First-principles data

| Crystal | Space group | Case | Theory | Remark | Result | measured |
|---|---|---|---|---|---|---|
| GdHf2Al2 | P42/mnm | - | PBE+U | - | magnetic moment 1.62 Bohr magnetons per atom | - |
| orthorhombic Pb2CGe | Pmn21, no. 31 | - | MACE-MPA-0 (machine-learned potential) | - | bulk elastic modulus 48 GPa | - |
| monoclinic RbKLa2Te4 | C2/m, no. 12 | +1% uniaxial strain along [001] | GGA-PBE | - | cell volume per atom 40.9 Å^3/atom | - |
| tetragonal BaCuSnO4 | I4mm, no. 107 | at 8 GPa | PET-OMAD-S (machine-learned potential) | - | cell volume per atom 12.7 Å^3/atom | - |
| trigonal LaInS3 | P3m1, no. 156 | - | PET-OMat-S (machine-learned potential) | - | heat of formation -1.23 eV atom⁻¹ | - |
| In2GeSiO7 | Cm | - | SevenNet-l3i5 (machine-learned potential) | - | arithmetic mean of the Voigt and Reuss shear moduli 50.49 GPa; Young's modulus (Voigt–Reuss–Hill average) 134.4 GPa | - |
| tetragonal PbTi2SnO6 | P4/mmm, no. 123 | - | WC | - | calculated minimum vertical band gap 1.263 eV | - |
| hexagonal PtMoTe4 | P-6m2, no. 187 | - | GGA-PBE | - | N(E) within ~0.2 eV of E_F 0.427 states/eV per atom | - |
| CsCl-type silver(I) chloride | - | - | DFT-LDA | - | calculated band gap 0.32 eV | AgCl (phase not stated): band gap 3.2 eV (50 K) |
| orthorhombic InGaPSb | Pmm2, no. 25 | - | GGA-PBE | without LO-TO splitting | top zone-centre optical mode 288 1/cm | - |
| K2TeO3 | P-3 | -1.5% biaxial strain in the (0001) plane | PET-OMat-S+D3(BJ) (machine-learned potential) | - | cell volume per atom 19.7 Å^3/atom | unstrained K2TeO3 (P-3): volume 20.11 Å³/atom (diffraction) |
| stolzite (lead(II) tungstate) | - | at 6 GPa | r2SCAN+rVV10 | - | cell volume per atom 13.8 Å^3/atom | PbWO4 (I41/a) at ambient pressure: volume 14.91 Å³/atom (diffraction) |